Calculated properties

Compound	Space group	experimental value	Functional	Theoretical band gap [eV]
NaCu3O2	Ibam	-	hybrid DFT (HSE06)	2.31
Rb(HF)F·H2O	Pc	-	r2SCAN+rVV10	6.33
K3SiF7	P4/mbm	-	DFT (r2SCAN)	7.16
K4BaS3	P63/mmc	-	hybrid DFT (HSE06)	3.25
RbAgO	I4/mmm	-	hybrid DFT (HSE06)	2.89
rocksaline MgMoN2	-	-	TASK	0.92
phosphorus oxynitride (PON)	R32	-	hybrid DFT (HSE06)	6.86
LiBe2(BO3)F2	R32	-	DFT (r2SCAN)	7.05
Cs2BiCl5	Cmcm	-	hybrid DFT (HSE06)	3.97
TlYSe2	P63/mmc	-	hybrid DFT (HSE06)	1.74
CaHf(BO3)2	P63/m	-	DFT (r2SCAN)	5.66
potassium difluorophosphate (KPO2F2)	P-4	-	hybrid DFT (HSE06)	7.24
Li2MnO3	P31m	Li2MnO3 (C2/m): optical gap = 2.03 eV (roughly, at an unstated temperature, from the optical absorption edge)	r2SCAN+U	2.50
gallium germanium telluride (GaGeTe)	R-3m	-	hybrid DFT (HSE06)	0.90
BaLa2Cl8	C2/m	-	hybrid DFT (HSE06)	5.58
U2Fe3Si	P63/mmc	-	DFT (r2SCAN)	0.00
LiTlF4	P21212	-	DFT-PBE	2.48
LiTaPt2	Cm	-	DFT (r2SCAN)	0.00
SnP2S	Pmn21	-	hybrid DFT (HSE06)	0.62
natisite-type lithium titanium silicate	-	-	GW (G₀W₀@r2SCAN)	6.42
LiCdP	Pnma	LiCdP (half-Heusler, F-43m): band gap = 1.3 eV	hybrid DFT (HSE06)	1.49
CsPd2Se2	R-3m	-	HSEsol	1.49
Ni2UO6	P312	-	hybrid DFT (HSE06)	1.26
Ba3SiO3	P4/nbm	-	DD-r2SCANH with spin-orbit coupling	1.39